Within the Bethe-Salpeter equation (on r2SCAN's bands), Ca7F12 (space group P-1) is found to have a lowest singlet exciton binding energy from the Bethe–Salpeter equation of 0.506 eV, an energy of the first bright exciton relative to the lowest singlet exciton of 0.000 meV, an E(first non-dark singlet) − E(S$_1$) of 0.000 meV, a total oscillator strength of the lowest bright exciton of 1.85 per nm³, a f$_{osc}$ (first bright exciton, optimal polarization) of 5.6 per nm³ and an E(S$_1$) − E(T$_1$) of 818.8 meV.
Within r2SCAN+rVV10, from the optical spectrum, tetragonal Co$_2$YB$_2$ (space group I4/mmm, No. 139) is found to have a free-carrier plasma frequency ω$_p$ of 4.38 eV.
Within r2SCAN+rVV10, monoclinic ReHgO$_4$ (space group P2$_1$/c, No. 14) is found to have an electron DOS mass of 4.71 m_e, an electron effective mass in the lightest direction of 1.47 m_e, a CB to CB+1 separation ΔE at the CBM k-point of 0.00 eV, a valence-band DOS effective mass of 5.97 m_e, a hole effective mass in the lightest direction of 1.56 m_e and an effective hole mass m$_h$* along the direction of largest mass of 29.38 m_e.
orthorhombic Ga$_3$LiNa$_2$Te$_6$ (space group Fdd2, No. 43) was studied in r2SCAN+rVV10, where its ΔE$_f$ equals -0.68 eV atom⁻¹.
Within r2SCAN, hexagonal GaRe$_2$ (space group P6$_3$/mmc, No. 194) is found to have a net magnetic moment μ of 0.00 μB per atom.
cubic CdPd$_3$H (space group Pm$\bar{3}$m, No. 221) was studied in r2SCAN, where its ΔE$_f$ equals -0.31 eV atom⁻¹.
Within phonons alone in PBEsol, at 300 K, trigonal Rh$_2$Tc (space group P$\bar{3}$m1, No. 164) is found to have an electron mean free path at 300 K of 6.4 nm.
Experimentally, BiAgSCl2 (Cmcm) has a volume of 24.02 Å³/atom (diffraction). Within r2SCAN+rVV10, orthorhombic BiAgSCl$_2$ (space group Cmcm, No. 63) is found to have an atomic volume of 23.7 Å3/atom.